Calculated properties

## Ni3AgSn2Sb [Cm], at 12 GPa
SevenNet-l3i5 (machine-learned potential) results
V/N: 16 Å³/atom

## SnGeO3 [Cmcm]
PBEsol results
conduction-band effective mass: 0.45 m_0

## Nb2Co4Pt3 [P-3m1]
BEEF-vdW results
magnetic moment: 0.5 μB per atom

## Zr4N3 [C2/m]
LDA results
remark: doubtful: it includes the strain energy of another functional's geometry
ΔHf: -1.9 eV atom⁻¹

## Mg2Ta2O7 [C2/m], -1% uniaxial strain along [100]
HSE06 results
calculated lowest direct band-gap energy E_dir: 5.574 eV
50th-percentile optical transition energy: 10.46 eV

## Mg2Cu [P4/mmm]
WC results
calculated bandgap: 0.0 eV
experiment: Mg2Cu (Fddd): band gap 0 eV (metallic, no gap)

## NbPt2 [Immm]
LDA+SOC results
calculated bandgap: 0.0 eV

## Sr2Ca2Bi2Se [I4/mmm], at 4 GPa
PBEsol results
E_onset (α = 10 μm⁻¹): 1.232 eV
power reflection coefficient at 589 nm: 42.53 %
real part of the complex refractive index at 589 nm: 3.915
imaginary refractive index (589 nm): 1.758
real part of the complex refractive index at 193 nm: 0.966
imaginary refractive index (193 nm): 1.522

## BaNi2Ge [P63/mmc]
HSE06 results
calculated bandgap: 0.0 eV

## B4P2AsSb [P3m1]
GFN1-xTB (tight binding) results
calculated lowest direct band-gap energy E_dir: 1.584 eV

## NbAu2 [P6/mmm], +2% biaxial strain in the (0001) plane
HSE06 results
density of states within about 0.2 eV of the Fermi energy: 0.201 states/eV per atom

## V2TiWS8 [Pmm2]
r2SCAN+D3(BJ) results
magnetic moment: 0.1 μB per atom

## Cu2ZnGeTe4 [Aem2]
SevenNet-l3i5 (machine-learned potential) results
V/N: 28 Å³/atom

## Cr2BiTe6 [P-31m], spins alternating (0001) planes
HSE06 results
magnetic moment: 0.0 μB per atom

## VW7 [P4/mmm]
HSE06 results
elastic stiffness c33: 568.2 GPa
elastic stiffness c44: 132.5 GPa
ν (Hill average): 0.293
longitudinal wave velocity of the polycrystalline aggregate: 5.375 km/s
transverse wave speed cT in a polycrystalline solid: 2.910 km/s
Debye temperature derived from elastic moduli: 387.9 K

## Ga3AsBi2 [P4/mmm]
r²SCAN results
density ρ: 8.358 g cm⁻³
mean NN distance: 3.020 Å
unit-cell edge length a: 3.473 Å
cell length c: 11.56 Å
average of the 8 shortest interatomic distances from the As site: 2.841 Å

## YIn3N4 [Pm-3m]
PET-OMAD-S (machine-learned potential) results
longitudinal wave velocity of the polycrystalline aggregate: 6.143 km/s
transverse wave speed cT in a polycrystalline solid: 3.597 km/s
Debye temperature derived from elastic moduli: 503.5 K

## V2Ga3 [P-1]
r2SCAN-L results
V/N: 14 Å³/atom

## Li2CdSiS2Te2 [C2], on the lattice of Li2ZnSiS2Te2
PET-OMat-S (machine-learned potential) results
shear modulus (VRH average): 14.53 GPa
Young's modulus (Voigt–Reuss–Hill average): 39.22 GPa
ν (Hill average): 0.350
longitudinal wave velocity of the polycrystalline aggregate: 3.904 km/s
transverse wave speed cT in a polycrystalline solid: 1.876 km/s
Debye temperature derived from elastic moduli: 218.3 K

## C6H16CoN10O8 [P-1], +1.2% biaxial strain in the (001) plane
rVV10 results
V/N: 9 Å³/atom
experiment: unstrained C6H16CoN10O8 (P-1): volume 8.76 Å³/atom (193 K, diffraction)

## ZrTi3O8 [Pm], +1.2% uniaxial strain along [010]
PBEsol results
calculated bandgap: 2.6 eV

## IrCuO4 [Cmmm]
r2SCAN+rVV10 results
calculated bandgap: 0.0 eV

## Rb2TaBr6 [Fm-3m], on the lattice of Cs2TaBr6
r²SCAN results
density of states within about 0.2 eV of the Fermi energy: 1.142 states/eV per atom
shear modulus (VRH average): 4.97 GPa
Young's modulus (Voigt–Reuss–Hill average): 12.37 GPa
elastic stiffness c11: 12.84 GPa
elastic stiffness c12: 5.72 GPa
elastic stiffness c44: 6.21 GPa

## La4SbS7 [P-4m2], on the lattice of La4AsS7
HSE06 results
calculated bandgap: 0.0 eV

## ordered CsHgBrI1.5Cl0.5 [Pm], +1.6% uniaxial strain along [001], other dimensions held
RS-DDH results
remark: doubtful: the cell may not be fully relaxed
calculated lowest direct band-gap energy E_dir: 4.059 eV

## KAsSn2O6 [Amm2], at 6 GPa
r²SCAN results
V/N: 13 Å³/atom

## V5MoFe4 [P4/mmm]
PBEsol results
remark: without LO-TO splitting
highest optical phonon frequency at Γ: 330 1/cm

## B5AlP5As [P3m1], -1.5% uniaxial strain along [11-20]
r²SCAN results
density of states within about 0.4 eV of the Fermi energy: 0.086 states/eV per atom
E(ε) − E(0): 2.986 meV atom⁻¹
uniaxial stress (+ tensile, − compressive): -4.611 GPa

## Pb2CGe [R3m]
PBEsol results
density of states within about 0.2 eV of the Fermi energy: 0.252 states/eV per atom
⟨vF⟩: 5.687 10⁵ m/s

## BaGd2Se3 [C2/m], +0.8% biaxial strain in the (100) plane
r²SCAN results
magnetic moment: 0.0 μB per atom

## ordered Mg0.25Hg0.5Zn0.25Te [R3m]
WC results
calculated lowest direct band-gap energy E_dir: 0.470 eV

## CoNiFe6 [Cmmm], +2.25% shear strain between [010] and [100]
MEAM (force field) results
E(ε) − E(0): 2.364 meV atom⁻¹
σ_shear: 2.904 GPa